In₂O₃ (indium(III) oxide) in P4̄m2, at the lattice parameters of Gd₂O₃ | AM05+U | electronic DOS in a window of about ±0.2 eV centered on the Fermi energy 0.240 states/eV per atom
ordered Hf₀.₅Zr₀.₅O₂ in Pc | rev-vdW-DF2 | calculated E_g^dir 4.216 eV
CoNi₃ in R3̄m, uniaxial [0001] strain of -0.5% | MEAM (force field) | mean atomic volume 10.9 Å³/atom
CdB4Si in Pmmm | PET-MAD-S 1.6 (machine-learned potential) | B_0 147 GPa
ordered GaP₀.₅As₀.₅ in Cm, under biaxial strain of +4.5% in the (001) plane, other dimensions fixed | PET-OMAD-S (machine-learned potential) | ΔE vs. the undeformed cell 41.17 meV per atom | average in-plane stress (tensile positive) 6.200 GPa
SnSi₂Ge₃ in P3m1, uniaxial [0001] strain of +1% | LDA | a-axis length 4.010 angstrom | lattice parameter c 9.961 angstrom | crystallographic density D_x 4.701 g/cm³ | avg. NN distance r_NN 2.421 angstrom | minimum first-shell distance around Ge 2.376 angstrom | maximum distance from Ge to its first-shell neighbors 2.631 angstrom
Sn₃TiS₄Se₄ in P3m1 | PET-MAD-S 1.6+D3(BJ) (machine-learned potential) | lowest optical-branch frequency at the BZ center (negative for an imaginary mode) 17.38 1/cm
Pt3Ge5S3Se5, sheet | PBEsol | vacuum work function 4.26 eV
Mg2GeSiO6 in Cc, +4.5% shear strain between [100] and [010] | r2SCAN | calculated band-gap energy 4.35 eV
NbSi2C3 in I-4m2 | PBE (remark: doubtful: it includes the strain energy of another functional's geometry) | E_f 0.08 eV per atom
MnZn₃ in Pm3̄m | WC (remark: not the ground state) | electronic DOS in a window of about ±0.2 eV centered on the Fermi energy 0.535 states/eV per atom | ⟨v_F⟩ 5.102 10⁵ m/s | DOS spin polarization near E_F -20.97 % | G_VRH 72.39 GPa | Hill-averaged Young's modulus 183.2 GPa | C11 179.7 GPa
Sc₅BN₆ in P3m1 | PBEsol | mean atomic volume 12.9 Å³/atom
alpha-tin, uniaxial [001] strain of +1.6% | r2SCAN | mean atomic volume 35.6 Å³/atom [experimental value: unstrained Sn (Fd-3m): volume 34.19 Å³/atom (diffraction)]
Pb₃SnO₄ in Pm, (001)-plane biaxial strain: +1% | HSE06@PBE | calculated band-gap energy 2.44 eV
WMo3Te8 in Imm2 | rVV10 (remark: without LO-TO splitting) | highest-frequency Γ mode without LO–TO splitting 272 1/cm
NbPt2Al3 in Pmc21 | PET-OMat-S (machine-learned potential) (remark: without LO-TO splitting) | highest-frequency Γ mode without LO–TO splitting 373 1/cm
Ti₂IrPtSi₄ in Pm | r2SCAN+D3(BJ)-ATM | electronic DOS in a window of about ±0.2 eV centered on the Fermi energy 0.404 states/eV per atom
RuNi₂Cu₂ in C2/m, (100)-plane biaxial strain: +1.5% | PBEsol | maximum distance from Ni to its first-shell neighbors 2.641 angstrom | out-of-plane strain normal to (100) -1.880 %
wurtzite aluminum nitride, under uniaxial strain of +2.4% in the [0001] direction, other dimensions fixed | SevenNet-0 (machine-learned potential) | ΔE vs. the undeformed cell 6.176 meV per atom | uniaxial stress σ (positive in tension) 7.744 GPa
KSrHfBiO₆ in F4̄3m, under biaxial strain of +2.25% in the (001) plane, other dimensions fixed | r2SCAN (remark: doubtful) | electron band mass 0.35 m_e
FeSe (iron(II) selenide) in Cmme, at 4 GPa | rev-vdW-DF2 | net magnetic moment μ 0.00 μB/atom
ordered In₀.₅Ga₀.₅N in P3m1, at 9 GPa | GW (G0W0@LDA) | calculated band-gap energy 1.26 eV [experimental value: In0.5Ga0.5N (alloy, wurtzite, P63mc): band gap 1.75 eV (film, 295 K, optical absorption)]
Sr₂ZrNbO₆ in I4/m | MACE-MPA-0 (machine-learned potential) | E_f -3.14 eV per atom
MgMnTe₂ in P4̄m2, uniaxial [001] strain of +2.4% | r2SCAN | net magnetic moment μ 0.00 μB/atom
TaW₂Re in F4̄3m | r2SCAN (remark: doubtful) | electronic DOS in a window of about ±0.2 eV centered on the Fermi energy 0.386 states/eV per atom
MgLu₂O₄ in I4/mmm | LAK (remark: doubtful) | electron band mass 0.51 m_e
NiW₂ in Fm3̄m | PBE | E_f 0.78 eV per atom
Sn3PtS6Se2 in Cm | PBE+D3(BJ) | hole conductivity effective mass (directional harmonic mean) 0.575 m_e
MnCo₂ in P3̄m1, at 2.5 GPa | PET-OMAD-S (machine-learned potential) (remark: without LO-TO splitting) | highest-frequency Γ mode without LO–TO splitting 326 1/cm
Ba₃V₂O₅F₂ in I4/mmm | PBE+U | mean atomic volume 15.4 Å³/atom
CoAl (cobalt aluminide) in Pm3̄m, at the lattice parameters of RhAl | r2SCAN (remark: doubtful) | DOS spin polarization near E_F 43.34 %
Ru7Si4 in P-6m2 | WC | E_f -0.20 eV per atom